First-principles data

According to RS-DDH, trigonal IrCsSe₂ [P-3m1] (constrained to the CsIrS₂ lattice) has a calculated band-gap energy of 1.7 eV.

According to HSE06, rhombohedral ordered In₀.₂Ga₀.₈Sb [R3m] (-1.2% isotropic strain within the (0001) plane) has a calculated band-gap energy of 0.5 eV.

According to LDA, PtPbBiO6 [P312] (+2.4% biaxial strain in the (0001) plane, other dimensions held) has a calculated band-gap energy of 0.0 eV.

According to HSE06, tetragonal YbCs₂Cl₄ [I4/mmm] (+1.5% isotropic strain within the (001) plane) has a calculated band-gap energy of 2.8 eV.

According to M11-L, CdI2-type HfSe₂ (+1% uniaxial deformation along [0001]) has a calculated band-gap energy of 1.1 eV. Experiment gives unstrained HfSe2 (CdI2 type, P-3m1) a band gap of 1.13 eV (indirect, optical absorption).

According to DD-RSH-CAM, triclinic In₂Y₂Se₃S₃ [P1] has a calculated band-gap energy of 2.2 eV.

According to r2SCAN, SmLa2O4Br [P4/mmm] has a calculated band-gap energy of 0.0 eV.

According to HSE06, V-phase AlSc₂Si₂ has a calculated band-gap energy of 0.0 eV.

According to evGW0@r2SCAN, monoclinic Nb₂Ba₂O₇ [C2/m] (-1.5% uniaxial deformation along [010]) has a calculated band-gap energy of 5.9 eV.

According to HSE12s, tetragonal V₃TaP₂ [I4mm] has a calculated band-gap energy of 0.0 eV.

According to HSE06, rhombohedral V₂CO [R3m] has a calculated band-gap energy of 0.0 eV.

According to HSE06, tetragonal CoLiBr₄ [I-4] (remark: doubtful) has a calculated band-gap energy of 2.3 eV.

According to HSE06, tetragonal ordered Mg₀.₅Zn₀.₅O [P-4m2] (under 3 GPa) has a calculated band-gap energy of 3.6 eV. In experiments on Mg0.5Zn0.5O (alloy, P63mc), the band gap is 4.5 eV (film).

According to HISS, orthorhombic SnZnCu₂Se₂S₂ [Fmm2] (1/1 superlattice) has a calculated band-gap energy of 1.3 eV.

According to HSE06, VNbW2C2 [Pm] has a calculated band-gap energy of 0.0 eV.

At the r2SCAN level, Ta2Nb [I4/mmm] shows a calculated band-gap energy of 0.0 eV.

At the GW (G₀W₀@r2SCAN) level, orthorhombic VInO₄ [Cmcm] shows a calculated band-gap energy of 5.3 eV.

According to HSE06, rhombohedral AlPd [R-3m] has a calculated band-gap energy of 0.0 eV.

According to HSE06, rhombohedral InKO₂ [R-3m] (constrained to the KLuO₂ lattice) has a calculated band-gap energy of 3.3 eV.

At the PBEsol level, MgCN2 [R-3m] (+0.75% shear strain between [11-20] and [1-100]) shows a calculated band-gap energy of 3.7 eV.

According to HSE06, rhombohedral Mg₂SiGeSe₆ [R3] has a calculated band-gap energy of 1.1 eV.

According to DSH, orthorhombic WBa₂O₅ [Pnma] (+1% uniaxial deformation along [001]) has a calculated band-gap energy of 5.5 eV. Experiment gives unstrained WBa2O5 (Pnma) a band gap of 3.9 eV (powder, UV-vis diffuse reflectance).

According to PBEsol, Cr6PdPtN2 [Fm-3m] has a calculated band-gap energy of 0.0 eV.

At the M11 level, monoclinic SiC₂O₄ [C2/c] shows a calculated band-gap energy of 7.8 eV.

According to HSE06, orthorhombic ZnSbP [I2₁2₁2₁] has a calculated band-gap energy of 0.3 eV.

According to HISS, InGaB2Sb4 [Amm2] has a calculated band-gap energy of 0.2 eV.

According to DSH, hexagonal AlAgO₂ [P6₃/mmc] has a calculated band-gap energy of 3.5 eV. Measurements on AlAgO2 (β, cristobalite type) find a band gap of 2.95 eV.

According to TASK, tetragonal B₅N₄As [I-4] (constrained to the B₅N₄P lattice) has a calculated band-gap energy of 3.8 eV.

According to HSE06, tetragonal In₂Sc₄C [I4/mmm] has a calculated band-gap energy of 0.0 eV.

At the r2SCAN level, orthorhombic Ni₂Nb [Fmmm] shows a calculated band-gap energy of 0.0 eV.

According to SCAN, tetragonal CsHS [I4mm] has a calculated band-gap energy of 3.3 eV.

At the HSE06 level, tetragonal AlNi₄CuP [P4/mmm] (constrained to the PdNi₄AlP lattice) shows a calculated band-gap energy of 0.0 eV.